DFT-PBE predicts that Al6CoNd2 (Fm-3m) has a formation energy of -0.48 eV/atom.

DFT (LDA) gives CaS·2H2O (P4mm) (compare: mixture) a volume in LDA of 9.68 Å³ per atom and a formation energy in LDA of -1.488 eV per atom.

DD-r2SCANH with spin-orbit coupling predicts that Ba3SiO3 (I-42m) has a calculated band gap of 1.42 eV.

DFT-PBE gives ferberite (FeWO4) (P2/c) a largest atomic moment of 3.31 μB, a magnetisation of 0.00 T and a lead of parallel spins over the best other order of -14.7 meV per magnetic atom. Experimentally, it has an ordered moment of 4.75 μB (for Fe, 30 K, neutron powder diffraction).

r2SCAN+U predicts that CoF3 (P4/mbm) has a volume of 13.8 Å³/atom. In the lab, CoF3 (R-3c) shows a volume of 12.09 Å³/atom (diffraction).

DFT (r2SCAN) gives Pd2PtRhZn4 (I4/mmm) a volume of 13.8 Å³/atom.

DFT (r2SCAN) gives orthorhombic Ag3Sn a bulk modulus of 90 GPa.

r2SCAN+U+rVV10 predicts that Cl6KMn2 (I-42m) has a volume of 24.8 Å³/atom.

DFT (r2SCAN) gives Na2O4Zn3 (C2/m) a net magnetic moment of 0.00 μB/atom.

the Wannier-Mott model (on r2SCAN's masses and permittivity) predicts that Al2CuLiSe4 (I-4) (remark: by the Wannier-Mott model) has a calculated binding energy of the exciton that the optical gap counts of 0.07 eV.

DFT (r2SCAN) gives Ag2GdLi7 (C2/m) a calculated band gap of 0.00 eV.

DFT (r2SCAN) predicts that In2O3 (Pnma) has a net magnetic moment of 0.00 μB/atom.